{"compound": "Ba₂Sb₂As₃P", "space_group": "No. 1", "method": "MACE-MPA-0 (machine-learned potential)", "E_f [eV atom⁻¹]": -0.59}
{"compound": "Ni₃Co₄", "space_group": "No. 176", "method": "r2SCAN", "E_f [eV atom⁻¹]": -0.01}
{"compound": "Mg3Zn2CdS3Se3", "space_group": "Cm", "method": "HSE06", "E_f [eV atom⁻¹]": -1.15}
{"compound": "SnCdNaKS₄", "space_group": "No. 82", "method": "PBEsol+D3", "remark": "doubtful: it includes the strain energy of another functional's geometry", "E_f [eV atom⁻¹]": -0.92}
{"compound": "BaPt3", "space_group": "R-3m", "method": "HSE06", "remark": "doubtful: it includes the strain energy of another functional's geometry", "E_f [eV atom⁻¹]": -0.73}
{"compound": "GaAl4PAs4", "space_group": "Cm", "method": "PET-OMAD-S (machine-learned potential)", "E_f [eV atom⁻¹]": -0.43}
{"compound": "Al₃Ir", "space_group": "No. 194", "method": "HSE06", "remark": "doubtful: it includes the strain energy of another functional's geometry", "E_f [eV atom⁻¹]": -0.82}
{"compound": "AlGa₄Pd", "space_group": "No. 140", "method": "rVV10", "E_f [eV atom⁻¹]": -0.23}
{"compound": "Al₅Ru₄Ge", "space_group": "No. 65", "method": "PET-OMat-S (machine-learned potential)", "E_f [eV atom⁻¹]": -0.61}
{"compound": "Hg₂U", "space_group": "No. 191", "method": "rVV10", "remark": "doubtful: it includes the strain energy of another functional's geometry", "E_f [eV atom⁻¹]": 0.12, "lab value": "formation enthalpy -3.9 kcal/mol"}
{"compound": "Ta₂AlScO₈", "space_group": "No. 65", "method": "r2SCAN", "E_f [eV atom⁻¹]": -3.29}
{"compound": "HfZrSeTe3", "space_group": "Cm", "system": "sheet, 1 layer", "method": "r²SCAN+D3(BJ)", "E_f [eV atom⁻¹]": -1.05}
{"compound": "Pt2Te3Se", "space_group": "Pmc21", "method": "PET-OMAD-S (machine-learned potential)", "E_f [eV atom⁻¹]": -0.34}
{"compound": "HfNbTaTiC4", "space_group": "P-1", "method": "LDA", "remark": "doubtful: it includes the strain energy of another functional's geometry", "E_f [eV atom⁻¹]": -0.88}
{"compound": "Si3Ge2C3", "space_group": "C2", "method": "r2SCAN", "E_f [eV atom⁻¹]": 0.25}
{"compound": "LaInZnSe3", "space_group": "P21/m", "method": "r2SCAN", "E_f [eV atom⁻¹]": -1.26}
{"compound": "ZrSnSe3Te", "space_group": "Cc", "method": "r²SCAN+D3(BJ)", "remark": "doubtful: it includes the strain energy of another functional's geometry", "E_f [eV atom⁻¹]": -0.85}
{"compound": "AlCu₂Sc₃", "space_group": "No. 123", "method": "PET-OMat-S (machine-learned potential)", "E_f [eV atom⁻¹]": -0.34}
{"compound": "InTi₄SbN₂", "space_group": "No. 187", "method": "HSE06", "remark": "doubtful: it includes the strain energy of another functional's geometry", "E_f [eV atom⁻¹]": -1.12}
{"compound": "PtNi", "space_group": "No. 10", "method": "PET-OMat-S (machine-learned potential)", "E_f [eV atom⁻¹]": -0.07, "lab value": "PtNi (P4/mmm): formation enthalpy -19 kJ/mol (298 K, calorimetry)"}
{"compound": "Hg₃TeSe₂", "space_group": "No. 36", "method": "WC", "remark": "doubtful: it includes the strain energy of another functional's geometry", "E_f [eV atom⁻¹]": -0.19}
{"compound": "Ti₂NAs", "space_group": "No. 160", "method": "PBEsol", "E_f [eV atom⁻¹]": -1.41}
{"compound": "Y₂SiSe", "space_group": "No. 141", "method": "MS0", "remark": "doubtful: it includes the strain energy of another functional's geometry", "E_f [eV atom⁻¹]": -1.41}
{"compound": "SnGaNiSiO₆", "space_group": "No. 146", "method": "BLYP", "remark": "doubtful: it includes the strain energy of another functional's geometry", "E_f [eV atom⁻¹]": -1.46}
{"compound": "Zr₂HfN₃", "space_group": "No. 11", "method": "MACE-MPA-0 (machine-learned potential)", "E_f [eV atom⁻¹]": -1.78}
{"compound": "Sc5AgSe6S2", "space_group": "R3m", "method": "HSE06", "E_f [eV atom⁻¹]": -1.78}
{"compound": "Hf₄C₃", "space_group": "No. 166", "method": "N12", "remark": "doubtful: it includes the strain energy of another functional's geometry", "E_f [eV atom⁻¹]": -0.85}
{"compound": "Zr2TiAl3", "space_group": "P63/mmc", "method": "PBEsol", "E_f [eV atom⁻¹]": -0.43}
{"compound": "PdAgF4", "space_group": "P21/c", "method": "HSE06", "remark": "doubtful: it includes the strain energy of another functional's geometry", "E_f [eV atom⁻¹]": -1.26}
{"compound": "Zn4Te3S", "space_group": "P-43m", "method": "PBEsol", "E_f [eV atom⁻¹]": -0.46}
{"compound": "Zn₂HgMgTe₄", "space_group": "No. 156", "method": "r2SCAN", "E_f [eV atom⁻¹]": -0.57}
{"compound": "NbAuS₃", "space_group": "No. 11", "method": "r²SCAN+D3(BJ)", "E_f [eV atom⁻¹]": -0.78}